Computed values

With r2SCAN+rVV10, we obtain for LiGaO₂ (Pbam) an average volume per atom of 11 Å³ per atom. In experiments on LiGaO2 (Pna21), the volume is 10.75 Å³/atom (diffraction).
Calculations on KIn₃Te₅ (P2₁3) with HSE06 hybrid DFT yield a computed minimum direct band gap of 1.55 eV.
With r2SCAN meta-GGA, we obtain for lithiated spinel LiVO₂ (remark: the magnetic order is undecided) a net magnetization of 0.0 μ_B/atom.
With HSE06 hybrid DFT, we obtain for SrMgSn2O6 (R3) a computed band-gap energy of 3.7 eV.
Calculations on Sr₂WO₆ (P2₁/c) with a learned potential, on a structure that the potential relaxed and DFT didn't yield a volume after relaxation with a machine-learning interatomic potential instead of DFT of 15.42 Å³ per atom, a MLIP formation energy (MLIP-relaxed structure, no DFT relaxation) of -2.579 eV per atom and a MLIP energy above competing phases (MLIP-relaxed structure, no DFT relaxation) of 81 meV per atom.
Calculations on MgNiGeO₄ (Imma) with r2SCAN meta-GGA yield an average volume per atom of 10 Å³ per atom.
With r2SCAN meta-GGA, we obtain for the (110) surface of L12 PtAu3 (Pm-3m) an E_surf of 1.2 J m⁻².
With r2SCAN meta-GGA, we obtain for the (213) surface of HfGaAl2 (I4/mmm) a work function Φ of 4.0 eV.
With r2SCAN meta-GGA, we obtain for a neutral O vacancy (V_O) in Ag₂BiCuAl₄O₁₂ (Immm) (O-rich) a defect formation energy of 2.2 eV.
Calculations on YCoSi3 (I4mm) with r2SCAN meta-GGA yield a formation energy from the elements of -0.6 eV per atom.
Calculations on W₉Ru₂PtC₈ (P6̄m2) with r2SCAN meta-GGA yield a ρ_calc of 15.76 g/cm^3, an energy relative to the most stable decomposition products of 78 meV per atom, a cohesive energy E_c of 7.66 eV per atom and a total density of states (TDOS) at E_F of 0.37 per eV per atom.
Calculations on Ra₂LaSbO₆(100) surface (Fm3̄m) with G0W0@r2SCAN, with the vacuum from r2SCAN yield a G₀W₀ ionization energy (IE) of the lowest-energy facet of 5.90 eV and a G0W0 electron affinity of -0.09 eV.